Computed values

According to r²SCAN, Sc5Bi4S [I4/mmm] has a bulk elastic modulus of 66 GPa.
According to optB88-vdW, Ti2Se3Te [R3m] (remark: doubtful: it includes the strain energy of another functional's geometry) has a heat of formation of -0.94 eV per atom.
According to r²SCAN, ordered Y3Ag2Al0.5Ga0.5 [C2/m] ((010) biaxial strain, ε = +1.6%) has an a-axis lattice constant of 15.60 Å, a lattice constant b of 5.044 Å, a cell parameter along the c axis of 8.993 Å, a volumetric mass density of 6.091 g/cm3, a mean NN distance of 3.096 Å and a minimum first-shell distance around Y of 3.065 Å.
According to GGA-PBEsol, ordered Mg0.5Hg0.25Zn0.25Te [P3m1] has an onset energy of strong light absorption (abs. coeff. 10/μm) of 2.233 eV, a R(589 nm) of 28.86 %, a 589 nm refractive index of 3.273, an extinction coefficient at 589 nm of 0.381, a 193 nm refractive index of 1.345 and an extinction coefficient at 193 nm of 2.232.
When NpIr2 (Fd-3m) is measured, the ordered moment is 0.6 μB (cubic Laves phase (MgCu2 type), for Np, neutron diffraction or Mössbauer). According to r²SCAN, C15 NpIr2 has an electronic density of states near the Fermi level (within about 0.2 eV) of 1.105 states/eV per atom, a spin polarization near the Fermi level of 45.64 % and a largest on-site spin moment of 3.586 μ_B.
According to HSE, Mg2ZrPbO6 [R3] ((0001) biaxial strain, ε = +3%) has a volume of 12.1 Å3/atom.
At the optPBE-vdW level, ordered Ti2Ga0.5Al0.5N [P-6m2] shows an electronic density of states near the Fermi level (within about 0.2 eV) of 0.457 states/eV per atom.
According to HSE, Ti5Al2C3 MAX phase has an electronic density of states near the Fermi level (within about 0.2 eV) of 0.231 states/eV per atom.
According to r²SCAN, Sr2ScO3F [P4/nmm] has a heat of formation of -3.60 eV per atom.
At the PET-OMAD-S (machine-learned potential) level, Sn3Hg3Se5Te [P4mm] shows a heat of formation of -0.27 eV per atom.
According to PET-OMat-S (machine-learned potential), La2Ru3CoIn4 [P-4m2] has a lowest ω_opt(Γ) (< 0 if imaginary) of -41.87 cm-1.
According to r²SCAN, a sheet of TaMoS2Se2 (+4% uniaxial strain along a shortest lattice vector) (remark: doubtful) has a WF of 6.00 eV.
At the rev-vdW-DF2 level, Hf2ZrTaS8 [P3m1] (at 8 GPa) shows a calculated band-gap energy of 0.00 eV.
In the lab, unstrained SrTaNO2 (I4/mcm) shows a band gap of 2.1 eV. According to HSE, SrTaNO2 [Pmc21] (-2% [010] uniaxial strain) has a calculated band-gap energy of 2.29 eV.
At the SevenNet-l3i5+D3(BJ) (machine-learned potential) level, NaScSn2O6 [R3] shows a c44 of 68.75 GPa, a polycrystalline Poisson's ratio ν (Hill average) of 0.295, a polycrystalline longitudinal sound velocity of 6.515 km/s, a polycrystalline transverse sound velocity of 3.512 km/s and a ΘD (elastic) of 506.4 K.
At the r²SCAN level, Rb2K2AgAuSb2 [Pm] shows a me* of 0.41 m_e.
At the r2SCAN+D3(BJ) level, C8H8I4 [P21/c] (+3% [010] uniaxial strain) shows a maximum first-shell I–neighbour separation r_max of 2.113 Å.
At the HSE level, Ca4Sb2S [I-42d] ((001) biaxial strain, ε = +1%) shows a calculated minimum vertical band gap of 1.813 eV, a strain-induced change in total energy of 1.614 meV atom⁻¹ and a mean in-plane stress (negative in compression) of 0.918 GPa.
At the GGA-PBEsol level, Ti3IrCo2 [P-3m1] shows a heat of formation of -0.58 eV per atom.
According to HSE12, C10H18Br2N4Se2Sn [P-1] has a calculated band-gap energy of 4.73 eV.
In the lab, LuGa3 (Pm-3m) shows a formation enthalpy of -209 kJ/mol, or -0.541 eV/atom (high-temperature direct synthesis calorimetry). According to GGA-PBEsol, LuGa3 [I4/mmm] has a heat of formation of -0.46 eV per atom.
According to PBEsol+DMFT, Ni3Te4 [R-3m] (at a pressure of 15 GPa) has a largest paramagnetic-state d-shell local moment at long times of 0.101 μ_B, a largest unscreened (instantaneous) d-shell local moment of 0.977 μ_B and a quasiparticle mass enhancement factor m*/mb of 1.220.
According to HSE06+D3(BJ), C8H8N2O2 [C2/c] (at 4.5 GPa) has a me* of 1.37 m_e.
According to r²SCAN, HfC [Fm-3m] (at the lattice parameters of TiC) has a mean NN distance of 2.166 Å and a mean distance between the hafnium site and the 6 closest atoms of 2.166 Å.